{"formula": "HgCd3O4 (mercury cadmium oxide)", "sg": "Pmmm", "case": "ε_[010] = -1.5%, uniaxial", "xc": "r2SCAN+D3(BJ)+SOC", "cell volume per atom [A^3/atom]": 13}
{"formula": "InSb (indium antimonide)", "sg": "P42/mnm", "xc": "LDA", "cell volume per atom [A^3/atom]": 35, "expt.": "InSb (F-43m): volume 33.85 Å³/atom (diffraction)"}
{"formula": "Y3PdAg2", "sg": "P4/mmm", "case": "at 1.5 GPa", "xc": "r2SCAN+SOC", "cell volume per atom [A^3/atom]": 23}
{"formula": "B2PAs", "sg": "P-4m2", "case": "pressure: 4 GPa", "xc": "PBEsol", "cell volume per atom [A^3/atom]": 12}
{"formula": "Zr-Ta-Hf compound ZrTaHf2", "sg": "Fm-3m", "xc": "r2SCAN", "cell volume per atom [A^3/atom]": 21}
{"formula": "In4PAsSb2", "sg": "I-4", "xc": "LDA", "cell volume per atom [A^3/atom]": 30}
{"formula": "LaNi4Cu", "sg": "F-43m", "xc": "HSE06", "cell volume per atom [A^3/atom]": 14}
{"formula": "MnAg2GeS4", "sg": "I-4", "xc": "r2SCAN+rVV10", "cell volume per atom [A^3/atom]": 22}
{"formula": "TaCo2Cu", "sg": "Immm", "xc": "PBEsol", "cell volume per atom [A^3/atom]": 12}
{"formula": "Cs2CaCd2S4 (cesium calcium cadmium sulfide)", "sg": "C2/m", "case": "ε_[100] = -2.4%, uniaxial", "xc": "r2SCAN", "cell volume per atom [A^3/atom]": 29}
{"formula": "Mg-Sc-Ni compound Mg2Sc2Ni", "sg": "Fmmm", "xc": "r2SCAN", "remark": "doubtful: the k-mesh, or the interpolation on it, may be too coarse", "cell volume per atom [A^3/atom]": 20}
{"formula": "ZrAs", "sg": "R3m", "xc": "PBEsol", "cell volume per atom [A^3/atom]": 20, "expt.": "ZrAs (P63/mmc): volume 20.16 Å³/atom (diffraction)"}